Calculated properties

r²SCAN run on Ti9C8As2 (P-3m1) finished: magnetic moment = 0.00 μB per atom
B3LYP run on YPt7O15F (R3) finished: calculated E_g = 0.81 eV
r²SCAN run on NaHf2Ta2Al13Si (P4/nmm) finished: D_calc = 5.82 g/cm^3, signed distance to the hull of all other phases (positive above) = 9 meV per atom, density of states at the Fermi level = 0.15 per eV per atom
r²SCAN run on Ca2Y7Pd6 (R3) finished: bulk modulus B = 65 GPa
HSE06 run on BaSr2(O2)3 (C2/m) finished: calculated E_g = 4.17 eV
r2SCAN+D4 run on SiTeS (P21/c) finished: average volume per atom = 28.6 Å³/atom
r²SCAN run on RbMn7Ge2 (Cmcm) finished: average volume per atom = 20.6 Å³/atom
DD-r2SCANH with spin-orbit coupling run on BiOS (I4/mmm) finished: difference between the lowest direct and fundamental band gaps (E_dir − E_g) in DD-r2SCANH = 0.62 eV
r²SCAN run on TiSi2P4 (R3m), (0001) surface finished: surface formation energy = 0.04 J/m2
the study of doping limits (r2SCAN+rVV10, against HSE06's band edges) run on RbInTe2 (I4/mcm) finished: n-type Fermi-level pinning position below the conduction band edge = -0.37 eV
PBEsol ΔSCF, scaled to measurement run on Ba3Si2O5Br4 (P4212), site: Ba1 (remark: in a strongly distorted host) finished: estimated energy of the first Ce³⁺ 4f–5d absorption band = 3.88 eV
r2SCAN+rVV10 run on VTc2Sb (Fm-3m) finished: calculated E_g = 0.00 eV
r²SCAN run on Na6Zr14N21 (P-3) finished: formation energy per atom = -1.56 eV per atom
r2SCAN+U+rVV10 run on LuWO4 (P2/c) finished: average volume per atom = 11.7 Å³/atom
r2SCAN+rVV10 run on Rb4K4Hg3CdTe4 (P4mm) finished: magnetic moment = 0.00 μB per atom
r2SCAN, averaged at 300 K, over all directions run on LaBiAl2O6 (Cmc21) finished: direction-averaged hole mass = 1.62 m₀